Computed values

Compound, Symmetry, Case, Functional, Remark, Maximum atom-resolved spin moment [Bohr magnetons], experimental value
vanadium(III) bromide (VBr3), -, "nanosheet, +0.5% biaxial strain in its plane", DFT-HSE06, -, 1.910, -
monoclinic Na3MnNi2O6, C2/m, -, DFT-r2SCAN, -, 2.920, -
tetragonal CaRuO2Se, P4/mmm, at 10 GPa, DFT (LDA), doubtful, 0.001, -
orthorhombic Ca2Co7P4, Pmn21, -, DFT-PBE, -, 0.380, -
orthorhombic LiCo2Ga3O8, Pmna, -, PBE+U, -, 0.000, -
yavapaiite-type BaMoP2O8, -, -, DFT-PBE, "doubtful: differences from other cells or methods may come from unequal k-meshes, smearings or other settings", 1.566, "ordered moment = 1.42 μB (monoclinic yavapaiite-type, for Mo, 1.5 K, neutron powder diffraction)"
Ba2VNbO6, P4/mmm, -, DFT (LDA), doubtful, 0.000, -
cubic CsNaMnF6, F-43m, -, PBE+U, -, 2.930, -
Co3Sn2S2, R-3m, -, DFT (LDA), -, 0.244, "ordered moment = 0.32 μB (rhombohedral shandite-type, kagome Co layers, single crystal, for Co, 2 K, bulk magnetization)"
VSeTe, -, sheet, PW91, -, 0.890, -
tetragonal EuAl4, I4/mmm, -, WC, -, 6.736, -
monoclinic LiCo2F7, C2/c, -, DFT-r2SCAN, -, 3.190, -